Computed values

| formula | space group | system | measured | method | remark | result |
|---|---|---|---|---|---|---|
| Cs2AuPCl6 | P4/mmm | - | - | PET-MAD-S 1.6 (machine-learned potential) | - | incompressibility 28 GPa |
| CuC2N2S2 | P-1 | -1% biaxial strain parallel to (010) | - | PBE+D3(BJ) | - | density of electronic states g(E) within roughly 0.2 eV on either side of the Fermi level 0.247 states/eV per atom; E_strain 0.376 meV atom⁻¹; mean biaxial stress (tension positive) -0.246 GPa |
| SnSi2CGe2 | Cm | - | - | rSCAN | - | density of electronic states g(E) within roughly 0.2 eV on either side of the Fermi level 0.119 states/eV per atom |
| AuAg8In2Sb | Amm2 | ε_biax = +1.6% in the (001) plane, all other strains zero | - | GGA-PBEsol | - | density of electronic states g(E) within roughly 0.4 eV on either side of the Fermi level 0.299 states/eV per atom; E_strain 6.469 meV atom⁻¹; mean biaxial stress (tension positive) 3.341 GPa |
| ZrTaMo2Se8 | - | ultrathin sheet | - | GGA-PBE | - | WF 5.48 eV |
| C | Ia-3 | -2.4% biaxial strain in the (110) plane | unstrained C (diamond, Fd-3m): band gap = 5.48 eV (0 K) | r²SCAN | - | theoretical energy band gap 2.47 eV |
| galena (PbS) | Fm-3m | - | shear modulus = 31.9 GPa (galena, single crystal, 298 K), Young's modulus = 70.2 GPa (rock salt, ultrasonic sound velocity), C11 = 127 GPa (galena, single crystal, 298 K), C12 = 29.8 GPa (300 K), C44 = 24.8 GPa (cubic) | GGA-PBEsol | - | shear modulus (VRH average) 33.24 GPa; VRH Young's modulus 84.26 GPa; elastic modulus C11 149.2 GPa; elastic modulus C12 16.00 GPa; elastic modulus C44 20.03 GPa |
| Cu2NiAg | R3m | - | - | MACE-MPA-0 (machine-learned potential) | - | lowest zone-center optical phonon frequency (negative if imaginary) 62.18 1/cm |
| Ba2LaNbO6 | C2/m | +2% biaxial strain parallel to (001) | unstrained Ba2LaNbO6 (C2/m): volume = 16.10 Å³/atom (diffraction) | PET-OMAD-S+D3(BJ) (machine-learned potential) | - | average volume per atom 16.0 Å^3/atom |
| RuPdSi2 | Pmn21 | - | - | MACE-MPA-0 (machine-learned potential) | - | E_f -0.61 eV/atom |
| rock-salt VO | - | ε_biax = +3% in the (110) plane, all other strains zero | - | AM05 | - | density of electronic states g(E) within roughly 0.4 eV on either side of the Fermi level 0.787 states/eV per atom; maximum atom-resolved spin moment 1.826 μB |
| InSb-I | - | - | bulk modulus = 45.6 GPa (zincblende, ultrasonic) | GGA-PBE | - | incompressibility 37 GPa |
| elpasolite Rb2KBiF6 | - | - | - | r²SCAN | - | theoretical min. direct gap 5.356 eV |
| TiVO4 | P21/c | ε_biax = +1.5% in the (001) plane, all other strains zero | - | LDA | - | total magnetic moment per atom 0.16 Bohr magnetons per atom |
| NbAsO5 | P4/nmm | uniaxially strained by +2% along [110] | - | MACE-MPA-0+D3(BJ) (machine-learned potential) | - | average volume per atom 13.6 Å^3/atom |
| InGa3As4 | P-43m | - | - | PBEsol+D3 | - | incompressibility 70 GPa |
| CsCdI2Br | Pmmm | - | - | PET-MAD-S 1.6 (machine-learned potential) | - | lowest zone-center optical phonon frequency (negative if imaginary) 16.77 1/cm |
| CuGaAsBr | I212121 | +1.12% shear strain between [100] and [010] | - | GGA-PBE | - | mean nearest-neighbor separation 2.436 Å; shortest As–neighbor distance in the first coordination shell 2.350 Å; longest As–neighbour distance in the first coordination sphere 2.430 Å |
| Mn3Ni9Ge4 | P4/mmm | - | - | GGA-PBE | - | a-axis lattice constant 5.293 Å; lattice parameter c 6.808 Å |
| δ1-MoN | - | +0.8% biaxial strain parallel to (0001) | - | r²SCAN | without LO-TO splitting | highest phonon wavenumber at q = 0 (without LO–TO splitting) 498 1/cm |
| MoReS2Se2 | P3m1 | - | - | r2SCAN+rVV10 | - | density of electronic states g(E) within roughly 0.2 eV on either side of the Fermi level 0.592 states/eV per atom |
| ordered Hf0.5Ti2.5CN | C2 | - | - | GFN1-xTB (tight binding) | - | shear modulus (VRH average) 69.21 GPa; VRH Young's modulus 185.4 GPa; νH 0.340; polycrystalline P-wave velocity 6.546 km/s; transverse wave speed cT in a polycrystalline solid 3.225 km/s; Debye characteristic temperature from elastic data 474.5 K |
| double perovskite Cs2CuBiCl6 | - | under 8 GPa | - | GLLB-SC | - | directionally averaged hole effective mass (harmonic mean) 0.390 m₀ |
| InVNAs | P3m1 | - | - | r²SCAN | - | theoretical energy band gap 0.00 eV |